Simulation summary

Ca3SiO in P63/mmc
functional: hybrid DFT (HSE06)
E_form: -1.4 eV per atom

SnO in Cmce, orthorhombic
functional: r2SCAN+rVV10
magnetic moment per atom: 0.0 μB/atom

tetragonal inverse spinel Zn2GeO4
functional: DFT (r2SCAN)
volume: 10 Å³/atom
experiment: Zn2GeO4 (R-3): volume = 13.41 Å³/atom (diffraction)

LaNi2 in Cmmm, orthorhombic
functional: DFT (r2SCAN)
E_form: -0.3 eV per atom
experiment: LaNi2 (phase not stated): formation enthalpy = -59.9 kJ/mol, or -0.207 eV/atom